Computed values

WMoS4 (P-6m2, No. 187) / LDA / computed lowest direct band-gap energy E_dir: 1.491 eV [experiment: Mo0.5W0.5S2 (alloy, 2H, P63/mmc): smallest direct gap 1.94 eV (80 K, reflectance spectroscopy)]
Ti6RuAlC4 (P-6m2, No. 187) / PET-MAD-S 1.6 (machine-learned potential) (remark: without LO-TO splitting) / maximum zone-center phonon frequency (no LO-TO splitting): 649 1/cm
PbZnSnTe3 (Imm2, No. 44), constrained to the PbCdSnTe3 lattice / HSEsol / computed electronic band gap: 0.0 eV
PdGe2TeS4Se (P1, No. 1) / HSE06+D3(BJ) / computed lowest direct band-gap energy E_dir: 1.327 eV
RhAuCu4 (F-43m) / optB86b-vdW / heat of formation: 0.1 eV/atom
MoNbW2C2 (Pm) / HSE06 / computed electronic band gap: 0.0 eV
Au2CdSnS3Se (Cm, No. 8) / r2SCAN / cell volume per atom: 25 Å³/atom
ScTaO4 (C2/c, No. 15) / r2SCAN+D3(BJ) / computed electronic band gap: 4.3 eV
CoNi3 (R-3m, No. 166) / r2SCAN+rVV10 / DOS near EF (about ±0.2 eV): 1.053 states/eV per atom / ⟨vF⟩: 3.482 10⁵ m/s / spin polarisation of the electronic states near the Fermi level: -73.52 % / largest single-site spin moment (m_max): 1.933 Bohr magnetons [experiment: CoNi3 (alloy, Fm-3m): ordered moment 1.9 μB (for Co, neutron diffuse scattering)]
Sb2Se5 (Fdd2, No. 43) / evGW0@r2SCAN / computed lowest direct band-gap energy E_dir: 2.449 eV
MgAgAlTe3 (Cm, No. 8) / r2SCAN / lowest q = 0 optical phonon frequency ν_opt (minus sign if imaginary): 33.96 1/cm
Hf3S4Se2 (P3m1, No. 156) / MACE-MPA-0+D3(BJ) (machine-learned potential) / cell volume per atom: 22 Å³/atom
K2CaZnF6 (Fm-3m) / PBEsol / bulk modulus: 65 GPa
Rb2InBiCl6 (R3, No. 146) / HSE06 / computed electronic band gap: 2.7 eV
HfZrB4 (Immm, No. 71) / r2SCAN+D3(BJ)-ATM+SOC / cell volume per atom: 10 Å³/atom
W2VS3Se3 (Cm, No. 8) / HSE06+D3(BJ) / computed electronic band gap: 0.0 eV